DFT results

Task: estimate the HSEsol result for a (110) slab of tetragonal K4PtNiH4 (#123) (thickness t = 8.5 Å).
Answer: computed band gap Eg 1.0 eV

In experiments on MoSe2 (R3m), the optical gap is 1.54 eV (nanostructure, 1 layer, photoluminescence).
Q: What does DFT-PBE give for 3R-MoSe2 (R3m)?
A: The computed band gap Eg is 0.7 eV.

Q: What does HSE06@PBE give for a free-standing 2D crystal of monoclinic W2MoS6 (#8) (number of layers: 2)?
A: The computed band gap Eg is 1.9 eV.

Q: What does DFT-PBEsol give for rhombohedral ThFe3 (#166)?
A: The computed band gap Eg is 0.0 eV.

Task: estimate the DFT-PBE result for a free-standing 2D crystal of B2CS.
Answer: computed band gap Eg 1.4 eV

Q: What does DFT-PBE give for the (001) surface of GeSiO4 (P-421m) (5.6 Å film)?
A: The computed band gap Eg is 2.9 eV.

Task: estimate the PBEsol+D3(BJ) result for orthorhombic AgInCuSn (#31).
Answer: computed band gap Eg 0.0 eV

Q: What does DFT-PBE give for a (010) slab of orthorhombic TiW (#65) (thickness t = 11.3 Å)?
A: The computed band gap Eg is 0.0 eV.